Calculated properties

With optPBE-vdW, we obtain for CrVO4-type PVO4 (space group Cmcm, No. 63) (parallel spins) (remark: doubtful: the cell isn't fully relaxed) a volume of 11.0 Å³/atom. As measured, PVO4 (Cmcm) has a volume of 10.65 Å³/atom (diffraction).
Calculations on MgCdPb2O4 (space group Pmm2) with rev-vdW-DF2 yield an electron band mass of 0.77 m₀.
With r²SCAN, we obtain for InGa6P4As3 (space group R3m, No. 160) a hole conductivity effective mass (directional harmonic mean) of 0.219 m₀.
With GFN1-xTB (tight binding), we obtain for Ga4As3Sb (space group R3m, No. 160) a volume of 25.3 Å³/atom.
With r²SCAN+D3(BJ), we obtain for C5H10N2O2 (space group C2/c, No. 15) an electron band mass of 1.24 m₀.
Calculations on Kr (space group P6_3/mmc, No. 194) (ε_[1-100] = +1%, uniaxial) with HSE06+D3 (remark: without LO-TO splitting) yield a maximum zone-center phonon frequency (no LO-TO splitting) of 39 cm⁻¹.
Calculations on Fe4PtPdNi2 (space group Cmmm, No. 65) with HSE03 yield a calculated band gap of 0.00 eV.
Calculations on Mo4Fe (space group I4/m, No. 87) with MACE-MPA-0 (machine-learned potential) yield a volume of 15.0 Å³/atom.